Within MACE-MPA-0 (machine-learned potential), the point defect V_Mo[0] in alpha-moly disilicide in I4/mmm, No. 139 (Mo-rich environment, 27 atoms per supercell) is found to have a formation enthalpy of 3.13 eV.
Within PET-MAD-S 1.6 (machine-learned potential), vacancy-ordered double perovskite Cs2SnCl6 in Fm-3m is found to have a V/N of 31.9 Å3/atom. Experiment gives it a volume of 30.97 Å³/atom (diffraction).
Within DFT-PBE, the ordered Mg0.5Cd0.5S (11-20) surface in P3m1, No. 156 (thickness t = 12.2 Å) (remark: doubtful: it includes the strain energy of another functional's geometry) is found to have a surface formation energy of 0.44 J m-2.
Al2Ga3As3Sb2 in R3m, No. 160 was studied in DFT-PBE, where its ΔE_mix vs. R3m Ga5As3Sb2 and R3m Al5As3Sb2 equals 1.726 meV per atom.
A sheet of α-GeSe in Pnma (1 layer) was studied in DFT (LDA), where its formation energy equals -0.13 eV/atom.
A two-dimensional crystal of Sb2SeTe2 in R-3m, No. 166 (2-layer slab) was studied in DFT (LDA), where its IP equals 5.40 eV.
Within DFT-PBEsol, the point defect V_N[0] (next to 2 Al and 2 Ga) in Ga2AlN3 in Imm2, No. 44 (30-atom supercell) (remark: doubtful) is found to have a total spin magnetic moment of the cell of 0.333 μ_B and a maximum local spin moment of 0.016 μ_B.
Within optB86b-vdW, the point defect C_Ge (next to 1 Si and 3 Sn) in ordered Si0.5Ge0.25Sn0.25 in P3m1, No. 156 (1 of 8 replaced) (remark: doubtful: it includes the strain energy of another functional's geometry) is found to have a substitutional energy of 1.37 eV.
Within PW91, the (11-20) surface of InAlPSb in R3m (4.3 Å film) is found to have a theoretical lowest direct bandgap of 1.887 eV.
Within WC, the (11-20) surface of RhCo in P-6m2 (8.0 Å film) is found to have an electronic density of states near the Fermi level (within about 0.2 eV) of 1.477 states/eV per atom, a spin polarisation of the electronic states near the Fermi level of -28.52 % and a maximum local spin moment of 2.057 μ_B.
The (001) facet of palladium diarsenide (PdAs2) in C2/c, No. 15 (thickness t = 13.3 Å) was studied in DFT (LDA), where its average nearest-neighbor distance ⟨dNN⟩ equals 2.421 Å, its geometric slab thickness excluding atomic radii equals 11.62 Å and its shortest interatomic distance d_min equals 2.374 Å.
ordered Mg0.5Zn0.5O in P4/mmm, No. 123 was studied in DFT-PBEsol, where its Debye temperature ΘD from the average sound velocity equals 695.6 K.
Within PBE+D3(BJ), a two-dimensional crystal of W2MoS6 in Cm, No. 8 (layer count 1) is found to have a cleaving energy of 0.54 J m-2.
Within BLYP, cuprite-type disilver oxide (remark: doubtful: the gap is so narrow that the bands may be crossed or inverted) is found to have a theoretical lowest direct bandgap of 0.133 eV. Experimentally, it has a band gap of 1.4 eV.
A sheet of AgNO2 in Imm2 (2 layers) was studied in HSE06@PBE, where its electron affinity equals 4.90 eV.
Within PBE0@PBE, GaAlWO6 in P-42_1m, No. 113 is found to have a theoretical band gap Eg of 3.88 eV.
the ordered AlP0.5As0.5 (11-20) surface in R-3m, No. 166 (thickness t = 9.1 Å) was studied in RPBE, where its electronic density of states near the Fermi level (within about 0.2 eV) equals 0.343 states/eV per atom.
PtCu4 in Immm was studied in DFT (LDA), where its electronic density of states near the Fermi level (within about 0.4 eV) equals 0.365 states/eV per atom.
The point defect Sb_Ge in a sheet of SiGeS2Se2 (doped with 25% antimony) was studied in DFT-PBEsol, where its out-of-plane distance between the outermost atoms equals 2.911 Å, its mean distance between the dopant and its 6 nearest neighbours equals 2.611 Å and its areal strain based on area per atom equals 2.507 %.
PtNi3 in Cmmm, No. 65 was studied in DFT-PBEsol, where its cell parameter a equals 5.088 Å, its b equals 7.088 Å and its lattice parameter c equals 2.608 Å.
The point defect V_Cr[0] in CrTiS4 in Cmmm, No. 65 (24-atom supercell, referenced to the pure elements) was studied in revPBE (remark: doubtful: it includes the strain energy of another functional's geometry), where its formation enthalpy equals 4.01 eV.
the Ga2AlAs2Sb (100) surface in I-4m2, No. 119 (thickness t = 8.4 Å) was studied in DFT-PBE, where its electron affinity equals 3.97 eV.
A (010) film of ZrO2 (about 10 Å thick) was studied in DFT-PBE, where its electron affinity equals 3.77 eV.
The point defect Sn_Si[0] in ordered Sn0.5Si0.5O2 in P-42_1m, No. 113 (24-atom supercell) was studied in HSEsol, where its theoretical largest Eg near the Fermi energy equals 4.365 eV and its theoretical HOMO-LUMO gap equals 4.365 eV.